Simulation summary

PET-OMAD-S (machine-learned potential) run on rhodium monoarsenide (Pnma), -1.6% uniaxial strain along [001] finished: E_strain = 1.706 meV atom⁻¹, uniaxial stress (tension positive) = -2.200 GPa
HSE run on copper cyanide (P6mm), +2.4% biaxial strain in the (11-20) plane, other dimensions held (remark: doubtful) finished: effective mass of electrons = 0.49 m_e
GGA-PBEsol run on RePd12 (Im-3) finished: volume = 15.1 Å³/atom
vdW-DF-cx run on La2PdP2 (P63/mmc), at 1.5 GPa finished: volume = 23.0 Å³/atom
r²SCAN run on Bi3AsS3 (P21/m) finished: bulk modulus B_0 = 26 GPa
HSE run on SrTaNO2 (Pmc21), -1% uniaxial strain along [010] finished: strong-absorption edge at α = 10 × 10⁴ cm⁻¹ = 3.900 eV, optical reflectivity at a wavelength of 589 nm = 16.98 %, refractive index at 589 nm = 2.402, extinction coefficient at 589 nm = 0.001, refractive index at 193 nm = 2.277, extinction coefficient at 193 nm = 0.949
mBEEF run on Ru4FeAl3 (P4/mmm) finished: volume = 12.9 Å³/atom
AM05 run on CoPb (C2/m), on the lattice of CoSn finished: density of states N(E) averaged over approximately E_F ± 0.2 eV = 0.777 states/eV per atom
MS0 run on ordered Ba0.25Sr0.5Ca0.25S (Cmmm), -3% biaxial strain in the (001) plane, other dimensions held finished: directionally averaged hole effective mass (harmonic mean) = 0.584 m_e, E_strain = 22.16 meV atom⁻¹, mean in-plane stress σ_∥ (positive = tensile) = -4.362 GPa
r²SCAN run on hexagonal tungsten silicide, -0.8% uniaxial strain along [1-100] finished: mean strain normal to the load axis = 0.155 %
r²SCAN run on Zn3STe2 (P3m1), +1% uniaxial strain along [1-100] finished: volume = 25.6 Å³/atom
SevenNet-l3i5 (machine-learned potential) run on ordered CuIn0.25Ga0.25Al0.5S2 (Amm2), +1% uniaxial strain along [100] finished: volume = 19.6 Å³/atom
LDA run on MnFe2Ni (P4/mmm) (remark: doubtful) finished: calculated band-gap energy = 0.00 eV
r²SCAN run on ordered Zn0.5Cd0.5Te (P-4m2), -3% uniaxial strain along [110] finished: mean strain normal to the load axis = 1.158 %
GGA-PBEsol run on NaLaTl2I6 (R3) (remark: doubtful) finished: effective mass of electrons = 5.80 m_e
BEEF-vdW run on Heusler MnFe2Si finished: volume = 10.9 Å³/atom [measured: volume = 10.92 Å³/atom (diffraction)]
HSE03 run on Ba2PtNiZn6 (Fm-3m) finished: calculated band-gap energy = 0.00 eV
B3PW91 run on alpha-cristobalite germanium oxide (P41212), -1.6% uniaxial strain along [110] finished: calculated smallest valence-to-conduction band gap at the same k-point = 5.575 eV [measured: unstrained GeO2 (rutile, P42/mnm): band gap = 4.68 eV (10 K, optical absorption)]
GGA-PBEsol run on Pb2ZrSnO6 (P4/mmm) finished: E_form = -1.98 eV atom⁻¹
GGA-PBEsol run on Zn4AlGaO7 (P63/mmc), -3% biaxial strain in the (0001) plane finished: calculated smallest valence-to-conduction band gap at the same k-point = 1.041 eV
HSE03 run on orthorhombic CHN (Imm2) finished: calculated band-gap energy = 7.75 eV
LDA run on Co4RhNi (P-6m2) finished: bulk modulus B_0 = 263 GPa
GGA-PBEsol run on ordered Cd0.2Mg0.8O (I4/mmm) finished: volume = 10.3 Å³/atom
HSE run on Nb3SnGe5 (C2) finished: calculated band-gap energy = 0.00 eV
HSE run on Ca3Lu3As2PS3 (Cm) finished: volume = 23.2 Å³/atom
HSE run on Na4SnPb3Br12 (I4/m) finished: E_form = -1.18 eV atom⁻¹
HSE run on ordered Hg0.2Cd0.8S0.6Se0.4 (Imm2) finished: calculated band-gap energy = 1.44 eV
PET-OMat-S (machine-learned potential) run on tetragonal Mn3Ga, at 4 GPa finished: enthalpy difference with respect to the P63/mmc structure = -20.40 meV atom⁻¹
MACE-MPA-0 (machine-learned potential) run on Sb2RuFeO6 (Cm) (remark: doubtful: it relaxed to a cell whose proportions differ from the given one's by over 8%; without LO-TO splitting) finished: maximum zone-center phonon frequency (no LO-TO splitting) = 623 cm-1
OFR2 run on NiAu2InBi (P3m1), on the lattice of PdAu2InBi finished: density of states N(E) averaged over approximately E_F ± 0.2 eV = 0.579 states/eV per atom
r2SCAN+rVV10 run on CoNi2Al (P4/mmm) finished: net magnetic moment μ = 0.53 μB per atom
PET-OMat-S (machine-learned potential) run on Ta4Pt5 (I4/mmm) finished: lowest zone-center optical phonon frequency (negative if imaginary) = 66.89 cm-1